Task: estimate the r²SCAN result for a sheet of GeBiSbTe4 [R3m] (1 layer) (remark: doubtful).
Answer: IP 4.6 eV

Q: What does GGA-PBE give for the (010) surface of SnGeTe2 [Cm] (8.6 Å thin film)?
A: The IP is 4.5 eV.

Task: estimate the r²SCAN result for a film with its surfaces parallel to the (10-10) planes of MgO (thickness ≈ 12 Å).
Answer: IP 5.5 eV

Q: What does GGA-PBE give for the (010) surface of MgSiSb2 [Pna2_1] (13.5 Å thin film)?
A: The IP is 4.9 eV.

Q: What does r²SCAN give for the (11-20) surface of BeGeAs2 [R3m] (3.8 Å thin film)?
A: The IP is 5.6 eV.

Q: What does r²SCAN give for the (11-20) surface of YNaS2 [R-3m] (6.0 Å thin film)?
A: The IP is 4.7 eV.

Q: What does r²SCAN give for the (11-20) surface of hexagonal Li3P (10.6 Å thin film)?
A: The IP is 4.3 eV.

Task: estimate the r²SCAN+rVV10 result for a sheet of MoSSe [C2/m] (1 layer).
Answer: IP 5.8 eV

Measurements on GaSb (F-43m) find an ionisation energy of 4.91 eV.
Q: What does GGA-PBEsol give for the (11-20) surface of wurtzite GaSb (10.8 Å thin film)?
A: The IP is 4.7 eV.

Task: estimate the vdW-DF-cx result for a Bi dopant on a Sb site (Bi_Sb) (site 2 of 2) in a sheet of GeSb2Se4 (1-in-8 replacement) (remark: doubtful).
Answer: IP 5.8 eV

Task: estimate the r²SCAN result for a two-dimensional crystal of Bi3Sb3Se3TeS5 (remark: doubtful).
Answer: IP 5.7 eV

Experiment gives SnO2 (rutile, P42/mnm) an ionisation energy of 8.5 eV.
Q: What does PBEsol+D3(BJ) give for the (100) surface of SnO2 [I4/m] (5.3 Å thin film)?
A: The IP is 6.8 eV.

Task: estimate the GGA-PBEsol result for the (100) surface of CuLaOSe [P4/nmm] (4.0 Å thin film).
Answer: IP 4.0 eV

Task: estimate the LDA result for the (11-20) surface of In3NAs2 [P3m1] (6.0 Å thin film).
Answer: IP 5.1 eV

Task: estimate the HSE06@PBE result for the (11-20) surface of ZnCdS2 [P3m1] (6.0 Å thin film).
Answer: IP 6.9 eV

Measurements on TiSrO3 (cubic perovskite, Pm-3m) find an ionisation energy of 7.5 eV ((001) face, photoelectron spectroscopy).
Q: What does GGA-PBE give for the (100) surface of tetragonal TiSrO3 [I4/mcm] (5.5 Å thin film)?
A: The IP is 5.5 eV.

Q: What does vdW-DF2 give for the (010) surface of GaAl5Sb6 [Cm] (13.2 Å thin film)?
A: The IP is 4.8 eV.

Task: estimate the rev-vdW-DF2 result for a two-dimensional crystal of BN [Fmm2] (number of layers: 5).
Answer: IP 6.0 eV

Task: estimate the GGA-PBEsol result for the (11-20) surface of Al3NPAs [P3m1] (7.3 Å thin film).
Answer: IP 5.3 eV

Q: What does GGA-PBE give for a two-dimensional crystal of SnHfN2Cl2?
A: The IP is 7.3 eV.

Task: estimate the PBE+D3 result for the (010) surface of KSb [P21/c] (7.1 Å film).
Answer: IP 3.1 eV

Q: What does GGA-PBEsol give for a two-dimensional crystal of SnMgGe4O6 (remark: doubtful)?
A: The IP is 5.3 eV.

Q: What does HSE06@PBE give for the (100) surface of SnHfO4 [Cmmm] (16.9 Å thin film)?
A: The IP is 8.6 eV.

Task: estimate the HSE06@PBE result for the (100) surface of polar orthorhombic ZrO2 (10.4 Å thin film).
Answer: IP 8.6 eV

Q: What does GGA-PBEsol give for the (010) surface of GaBAl2As2Sb2 [Cm] (8.0 Å thin film)?
A: The IP is 5.1 eV.

Task: estimate the SCAN result for the (010) surface of Ta2O5 [Cmmm] (19.7 Å thin film).
Answer: IP 5.9 eV

Q: What does GGA-PBE give for the (010) surface of M'-type TaYO4 (10.8 Å thin film)?
A: The IP is 7.7 eV.

Task: estimate the GGA-PBE result for a two-dimensional crystal of GeS.
Answer: IP 5.1 eV

Q: What does r²SCAN give for the (11-20) surface of SnCdPbTe3 [P3m1] (8.8 Å thin film)?
A: The IP is 4.8 eV.

In experiments on the (110) surface of AlSb (F-43m), the ionisation energy is 5.22 eV ((110) face).
Q: What does GGA-PBE give for the (110) surface of AlSb (10.9 Å thin film)?
A: The IP is 4.8 eV.

Task: estimate the GGA-PBEsol result for the (111) surface of C [Fd-3m] (H-passivated thin film, t = 8.2 Å).
Answer: IP 3.7 eV

Task: estimate the r²SCAN+D3(BJ) result for the (001) surface of BiRbO2 [C2/c] (7.6 Å thin film).
Answer: IP 4.5 eV